- NbRh [No. 123]: LDA bulk modulus K 257 GPa
- WMoBSi [No. 156]: PET-MAD-S 1.6 (machine-learned potential) bulk modulus K 236 GPa
- B2 CsBr, at 8 GPa: PBEsol bulk modulus K 52 GPa [lab value: CsBr (Pm-3m) at ambient pressure: bulk modulus 15.9 GPa (single crystal, 293 K, from single-crystal elastic constants)]
- TiN: r²SCAN bulk modulus K 296 GPa [lab value: bulk modulus 282 GPa (powder, radial X-ray diffraction in a diamond-anvil cell at 54.7 degrees)]
- Si, at 2 GPa: PET-OMAD-S (machine-learned potential) bulk modulus K 96 GPa [lab value: Si (Fd-3m) at ambient pressure: bulk modulus 98.8 GPa (300 K)]
- Na$_{4}$HI$_{3}$ [No. 221]: PET-OMAD-S (machine-learned potential) bulk modulus K 17 GPa
- beta-SrSi$_{2}$ [No. 141]: PBEsol bulk modulus K 59 GPa [lab value: SrSi2 (SrSi2 type, P4332): bulk modulus 50.3 GPa]
- ZrScN$_{2}$ [No. 123]: PBEsol bulk modulus K 245 GPa
- CdPbF4 [P4/mmm]: PBEsol bulk modulus K 92 GPa
- rock-salt ScN [No. 225]: PBEsol bulk modulus K 214 GPa [lab value: bulk modulus 221 GPa (powder, synchrotron XRD in a diamond anvil cell to 53.9 GPa)]
- α-AlH$_{3}$, at 10 GPa: PBEsol bulk modulus K 82 GPa [lab value: AlH3 (R-3c): bulk modulus 40 GPa (synchrotron powder XRD under pressure)]
- NaCl-type LaSb: LDA bulk modulus K 62 GPa [lab value: bulk modulus 71.5 GPa]
- NiCuAl [No. 107]: PET-OMat-S (machine-learned potential) bulk modulus K 149 GPa
- ordered Ga$_{0.75}$Al$_{0.25}$As [No. 115]: PET-OMAD-S (machine-learned potential) bulk modulus K 64 GPa
- L12 NbZn3 [Pm-3m]: PET-OMAD-S (machine-learned potential) bulk modulus K 134 GPa
- ZrVC2 [P4/mmm]: r²SCAN bulk modulus K 251 GPa